Calculations on Sc6Al4B9 in P-3m1 with r2SCAN meta-GGA yield a calculated density of 3.38 g/cm3, a decomposition energy ΔE<sub>d</sub> (compound minus competing phases) of 82 meV/atom, a cohesive energy of 5.66 eV/atom and a density of states at the Fermi level of 0.32 per eV per atom. Calculations on TlGaO2 in R32 with DD-RSH-CAM with spin-orbit coupling yield a calculated E<sub>gap</sub> of 3.6 eV. With r2SCANh, we obtain for O<sub>4</sub>PbZr in P2/c, No. 13 a calculated E<sub>gap</sub> of 3.2 eV. With r2SCAN meta-GGA, we obtain for L11 CoPt an atomic volume of 13 Å³/atom. In the lab, CoPt (P4/mmm) shows a volume of 13.34 Å³/atom (diffraction).